Crystal & Symmetry & Functional & Result & measured \\
\hline
CaGe₂MgO₆ & C2/c, #15 & perturbation theory (r2SCAN) & optical dielectric constant (AMSET input) 3.2 & - \\
Pt2AgGa & P4/mmm & r²SCAN & net magnetization 0.00 μ_B/atom & - \\
TlSe-type STl & - & G0W0 with spin-orbit coupling & calculated energy band gap 1.33 eV & band gap = 1.1 eV (single crystal) \\
CuAu-I ordered InGaAs2 & P-4m2 & r2SCAN+rVV10 & volumetric mass density 5.50 g/cc; energy relative to competing phases 23 meV atom⁻¹; E_coh 3.33 eV per atom & - \\